Simulation summary

With r2SCAN+rVV10, we obtain for MoZn3In8Sn4Sb15Se in Cm a volume per atom of 32.4 A^3/atom.
Calculations on Fe2ReIn in Cmcm with r2SCAN yield a volume per atom of 16.0 A^3/atom.
Calculations on TaRh in P4/mmm with r2SCAN yield a volume per atom of 15.6 A^3/atom.
Calculations on Sc2NiAl4Ge2 in I4/mmm with r2SCAN yield a volume per atom of 16.8 A^3/atom.
In experiments on LaNbO4 (C2/c), the volume is 13.95 Å³/atom (diffraction). With r2SCAN+rVV10, we obtain for LaNbO4 in Pnma a volume per atom of 13.8 A^3/atom.
With r2SCAN+rVV10, we obtain for Tl2SrCdF6 in Pmma a volume per atom of 17.3 A^3/atom.
With r2SCAN, we obtain for Al6CrV4SiO24 in P1 a volume per atom of 11.6 A^3/atom.
With HSE06, we obtain for Ca2HoTaO6 in P21/c a volume per atom of 13.0 A^3/atom.
Calculations on PaMnRu2 in R-3m with r2SCAN yield a volume per atom of 17.6 A^3/atom.
With r2SCAN+rVV10, we obtain for CdIn2GeN4 in I-4 a volume per atom of 14.2 A^3/atom.
Calculations on LiCuSb2S4 in Pm with r2SCAN yield a volume per atom of 21.4 A^3/atom.
Calculations on ordered K0.5Na0.5BaB6Se in I-4m2 with r2SCAN yield a volume per atom of 15.1 A^3/atom.
With r2SCAN+rVV10, we obtain for RbBa2Ni5Ge5 in P4/nmm a volume per atom of 22.5 A^3/atom.
Calculations on LaTcRuSi2 in I-4m2 with r2SCAN yield a volume per atom of 18.2 A^3/atom.
With r2SCAN+rVV10, we obtain for LiBaGaN2 in P21/c a volume per atom of 14.5 A^3/atom.
Calculations on MgNiIr5CdB2 in Cmmm with r2SCAN+U yield a volume per atom of 13.1 A^3/atom.